compound & space group & case & theory & remark & result & experiment \\
\hline
CdSn$_5$Se$_6$ & C2/m & neutral point defect V$_\text{Se}$ (site 1 of 2), simulation box of 36 atoms & hybrid DFT (HSE06) & - & theoretical largest energy gap near the Fermi level 0.407 eV; theoretical HOMO-LUMO energy gap ΔE$_{HL}$ 0.407 eV & - \\
In$_4$AlP$_4$As & I$\bar{4}$m2 & - & hybrid DFT (HSE06) & - & theoretical largest energy gap near the Fermi level 1.489 eV; theoretical HOMO-LUMO energy gap ΔE$_{HL}$ 1.489 eV & - \\
BaZnOS & Pca2$_1$ & neutral point defect S$_\text{i}$, simulation box of 32 atoms & hybrid DFT (HSE06) & - & theoretical largest energy gap near the Fermi level 3.239 eV; theoretical HOMO-LUMO energy gap ΔE$_{HL}$ 3.239 eV & undoped BaZnOS (orthorhombic): band gap = 3.9 eV \\
MgCd$_2$ZnS$_4$ & I$\bar{4}$ & neutral point defect Zn$_\text{Cd}$ (site 2 of 2), simulation box of 32 atoms & RS-DDH & - & theoretical largest energy gap near the Fermi level 3.104 eV; theoretical HOMO-LUMO energy gap ΔE$_{HL}$ 3.104 eV & - \\
Cu2BiInSe4 & I-42m & neutral Se vacancy, 32-atom cell & hybrid DFT (HSE06) & - & theoretical largest energy gap near the Fermi level 0.823 eV; theoretical HOMO-LUMO energy gap ΔE$_{HL}$ 0.823 eV & - \\
HfZr$_2$SnSe$_8$ & P$\bar{3}$m1 & neutral point defect V$_\text{Hf}$, simulation box of 48 atoms & HSE06+D3(BJ) & doubtful: the cell, or its vacuum, may be too small for this result & theoretical largest energy gap near the Fermi level 0.806 eV; theoretical HOMO-LUMO energy gap ΔE$_{HL}$ 0.806 eV & - \\
MgZn$_2$S$_2$Se & P3m1 & - & HISS & - & theoretical largest energy gap near the Fermi level 3.381 eV; theoretical HOMO-LUMO energy gap ΔE$_{HL}$ 3.381 eV & - \\
YScCu$_2$O$_4$ & P$\bar{3}$m1 & point defect Cl$_\text{O}$ (site 2 of 2), sublattice concentration 1/16 & DFT (LDA) & - & theoretical largest energy gap near the Fermi level 1.425 eV; theoretical HOMO-LUMO energy gap ΔE$_{HL}$ 0.101 eV & - \\
Cu$_2$CdSnSTe$_3$ & Cm & - & HISS & doubtful & theoretical largest energy gap near the Fermi level 1.195 eV & - \\
wolframite-type NiMoO$_4$ & - & point defect Re$_\text{Mo}$, sublattice concentration 1/4 & HISS & not the ground state; doubtful & theoretical largest energy gap near the Fermi level 2.091 eV & undoped NiMoO4 (P2/c): band gap = 1.7 eV (polycrystal, 295 K, optical reflectance edge) \\
CaMgAsO4F & C2/c & P substituting for O (3-fold site), 12.5% P & GAM & - & theoretical largest energy gap near the Fermi level 1.786 eV; theoretical HOMO-LUMO energy gap ΔE$_{HL}$ 0.460 eV & - \\
CsRbCd2Sb2 & P-3m1 & Sn substituting for Sb, 1 in 8 & DD-r²SCANH & doubtful: the run may have ended in a false, metastable or unconverged electronic or spin state & theoretical largest energy gap near the Fermi level 0.445 eV; theoretical HOMO-LUMO energy gap ΔE$_{HL}$ 0.000 eV; net spin magnetization integrated over the cell 0.002 μ_B; maximum spin magnetic moment on a single atom 0.001 μ_B & - \\
cubic Sc2O3 & Ia-3 & Lu substituting for Sc (site 1 of 2), 1 in 16 & hybrid DFT (HSE06) & - & theoretical largest energy gap near the Fermi level 5.656 eV; theoretical HOMO-LUMO energy gap ΔE$_{HL}$ 5.656 eV & undoped Sc2O3 (cubic, Ia-3): band gap = 6.0 eV \\
Ta2O5 & Pmmn & Cr substituting for Ta, 12.5% Cr & GW (G₀W₀@r²SCAN) & - & theoretical largest energy gap near the Fermi level 2.745 eV; theoretical HOMO-LUMO energy gap ΔE$_{HL}$ 2.745 eV & undoped Ta2O5 (phase not stated): band gap = 4.2 eV (300 K) \\
KYRuH$_6$ & F$\bar{4}$3m & point defect Sr$_\text{K}$, sublattice concentration 1/8 & hybrid DFT (HSE06) & - & theoretical largest energy gap near the Fermi level 3.533 eV; theoretical HOMO-LUMO energy gap ΔE$_{HL}$ 0.000 eV & - \\
La$_2$ScAlO$_6$ & R3 & neutral point defect Al$_\text{La}$ (site 2 of 2), simulation box of 30 atoms & GW (G₀W₀@HSE06) & - & theoretical largest energy gap near the Fermi level 5.850 eV; theoretical HOMO-LUMO energy gap ΔE$_{HL}$ 5.850 eV & - \\